Computed values

AgAl3 (C2/m); PBE+SOC; calculated Eg: 0.00 eV
ferroelectric lithium metatantalate; HSE06@PBE; calculated Eg: 5.66 eV; vs experiment: band gap = 4.7 eV
cubic cesium cadmium trichloride; LDA; calculated Eg: 1.57 eV; vs experiment: CsCdCl3 (P63/mmc): optical gap = 4.75 eV (optical absorption)
ordered Si0.5Ge0.5 (C2/m), (001) facet, d_slab = 13.4 Å, hydrogen termination; PBE0@PBE; calculated Eg: 2.26 eV; vs experiment: Si0.5Ge0.5 (alloy, amorphous): optical gap = 1.43 eV (film, hydrogenated a-Si,Ge:H, about 50 at.% Ge, magnetron sputtered, Tauc plot)